* Ba2BiO6Ta in #38: WC computed smallest direct gap 1.019 eV; vs experiment: Ba2BiO6Ta (R-3): band gap 3.2 eV (film, 40 nm, optical absorption)
* BaSrZr2O6 in Cmmm: PBE0@PBE computed smallest direct gap 5.949 eV
* titanium orthosilicate in #5, at 12 GPa: DFT (PBE) computed smallest direct gap 3.939 eV
* caesium lead triiodide in #38: PBE+D3(BJ) computed smallest direct gap 1.273 eV
* tetragonal silicon(IV) sulfide in #122: DFT-LDA computed smallest direct gap 2.783 eV
* Pb3S2Se3Sn2 in #166: DFT (PBE) (remark: doubtful: the gap is so narrow that the bands may be crossed or inverted) computed smallest direct gap 0.063 eV
* rhombohedral barium metatitanate: LAK computed smallest direct gap 3.588 eV; vs experiment: BaTiO3 (tetragonal, P4mm): smallest direct gap 3.05 eV (single crystal, 298 K, from k^2 extrapolation, optical absorption edge)
* AgF6GeRb in #156: r2SCAN meta-GGA computed smallest direct gap 3.486 eV
* Ca3SbN in Pm-3m: GW (G₀W₀@PBE) computed smallest direct gap 0.826 eV
* CaGa2Se4 in I-4: PBE+D3 computed smallest direct gap 2.311 eV
* ZrSi2O6 in C222, at 3 GPa: HSE06@PBE computed smallest direct gap 7.072 eV
* zirconium(IV) silicate in #216, on the lattice of TiSiO4: GLLB-SC computed smallest direct gap 10.00 eV
* ordered W0.5Mo0.5SSe in #156, +2% biaxial strain in the (0001) plane, other dimensions held: PBE+D3(BJ) (remark: doubtful: the gap is so narrow that the bands may be crossed or inverted) computed smallest direct gap 0.833 eV; vs experiment: W0.5Mo0.5SSe (alloy, P63/mmc): optical gap 1.74 eV (nanostructure, UV-Vis absorbance)
* MgO3Zn2 in #36: r²SCAN+rVV10 computed smallest direct gap 2.110 eV; vs experiment: MgO3Zn2 (alloy, P63mc): band gap 3.99 eV (film, optical transmission)
* ordered CuIn0.5Al0.5O2 in #164, +3% biaxial strain in the (10-10) plane: PBE+D3+SOC computed smallest direct gap 1.083 eV
* BeO in P42/mnm, +1% biaxial strain in the (001) plane: GW (G₀W₀@PBE) computed smallest direct gap 9.819 eV; vs experiment: unstrained BeO (wurtzite, P63mc): band gap 10.6 eV
* Cd5HgS3Se3 in #8: DFT (PBEsol) computed smallest direct gap 0.424 eV
* tin(IV) oxide in #137, on the lattice of ZrO2: DFT (PBE) computed smallest direct gap 1.183 eV; vs experiment: unstrained SnO2 (tetragonal, P42/mnm): band gap 3.54 eV (300 K)
* CdO6Si2Sn in #15: SCAN computed smallest direct gap 3.529 eV
* olivine dimagnesium silicate, at 6 GPa: DFT (PBE) computed smallest direct gap 5.062 eV; vs experiment: Mg2SiO4 (forsterite, Pnma) at ambient pressure: band gap 8.7 eV (300 K, normal-incidence specular reflectance)
* Pb3SnTe4 in #123: LDA (VWN) computed smallest direct gap 0.345 eV
* cobaltic chloride in #153, on the lattice of CrCl3: PBE0 computed smallest direct gap 4.010 eV
* cubic strontium titanium trioxide, +2% biaxial strain in the (110) plane: GW (G₀W₀@PBE) computed smallest direct gap 3.331 eV; vs experiment: unstrained SrTiO3 (cubic perovskite, Pm-3m): smallest direct gap 3.75 eV (Γ-Γ)
* scheelite-type zirconium orthogermanate, +2.25% uniaxial strain along [001], other dimensions held: HSE06@PBE computed smallest direct gap 6.084 eV